When ordered W0.5Mo0.5O3 (space group #4) (-2% equibiaxial strain in (001)) is calculated with HSE06@PBE, the calculated band gap is 2.96 eV.

We ran PBE on Sc4In2AlN7 (space group #160) (uniaxial strain ε = +1.5% along [0001]) and found that its volume is 11.6 Å³/atom.

We ran PBEsol on β-quartz SiO2 (remark: doubtful) and found that its lattice constant a is 5.107 Å. As measured, it has a = 4.999, c = 5.459 Å (β-quartz).

When InAl2As2Sb (space group #44) is calculated with HSE06, the calculated smallest direct gap is 1.081 eV.

When GaAl2B2N5 (space group #160) (R3m configuration, 12% heteroatomic pairs) is calculated with PBEsol, the volume is 8.8 Å³/atom.

We ran r2SCAN on Sc2O3 (space group R-3c) (-2% uniaxial strain along [1-100]) and found that its lowest optical phonon at the zone centre (negative if imaginary) is 208.4 cm⁻¹.

When ordered GaSe0.5S0.5 (space group #186) (ε_biax = +1.5% in the (0001) plane, all other strains zero) is calculated with HSE06@PBE, the calculated band gap is 1.67 eV.

When ScGaN2 (space group R-3m) is calculated with PBE, the volume is 10.6 Å³/atom.

When CsCl-type CoFe (uniaxial strain ε = +3% along [111]) is calculated with EAM (force field), the volume is 11.6 Å³/atom. In experiments on unstrained CoFe (Pm-3m), the volume is 11.66 Å³/atom (diffraction).

We ran PBEsol on TaTi3N4 (space group #25) and found that its volume is 9.9 Å³/atom.

When Sr3CuFe2O6 (space group #123) (uniaxial strain ε = +0.75% along [100]) is calculated with PBE, the volume is 13.8 Å³/atom.

We ran HSE06 on Li2Ta4O11 (space group #167) and found that its calculated smallest direct gap is 5.090 eV.

When a sheet of PbCl2 is calculated with HSE06@PBE, the electron affinity is 3.94 eV.

We ran SCAN on Sr2Mn2O5 (space group #55) (remark: not the ground state) and found that its calculated band gap is 0.25 eV.

When B4N3P (space group #187) is calculated with r2SCAN+D3(BJ) (remark: doubtful: the gap is so narrow that the bands may be inverted), the electron effective mass is 0.04 m_e.

When trigonal Li2ZrF6 (-0.5% equibiaxial strain in (0001)) is calculated with PBE0@PBE, the calculated band gap is 10.37 eV.

We ran PBE on ordered ZnSn0.5Si0.25Ge0.25O3 (space group #146) (under 2.5 GPa pressure) and found that its volume is 10.4 Å³/atom.

We ran PBE on Sc2GeSiO7 (space group Cm) and found that its electron effective mass is 2.36 m_e.

When ordered Sn0.125Si0.875 (space group #215) is calculated with LDA, the formation energy is 0.07 eV/atom.

When fluorite CaF2 is calculated with PBEsol, the lowest optical phonon at the zone centre (negative if imaginary) is 249.9 cm⁻¹, the mean electronic relative permittivity is 2.317, the long-wavelength refractive index (mean over directions) is 1.522 and the birefringence (extraordinary less ordinary index) is 0.000. Experiment gives it an electronic permittivity of 2.06 (fluorite, above 10^12 Hz) and a refractive index of 1.4339 (fluorite, at 589 nm). Experiment gives CaF2 (Fm-3m) a size of the birefringence of 0.0025 (evaporated film, from columnar microstructure, optic axis normal to film).

We ran PBEsol on Y2O2Se (space group #139) and found that its lattice constant a is 3.789 Å, its lattice constant c is 11.95 Å, its density is 5.591 g/cm³, its mean distance to the nearest neighbour is 2.414 Å, its shortest distance from Se to its first shell of neighbours is 3.265 Å and its longest distance from Se to its first shell of neighbours is 4.108 Å.

When In5AlN6 (space group #156) is calculated with GFN1-xTB (tight binding), the volume is 16.6 Å³/atom.

We ran r2SCAN on Mn2Pb5BiO10 (space group #139) and found that its largest spin moment on one atom is 3.400 μB.

We ran rev-vdW-DF2 on ordered W0.5Mo0.5SeTe (space group #187) (remark: doubtful) and found that its hole mass (harmonic mean over directions) is 0.864 m_e.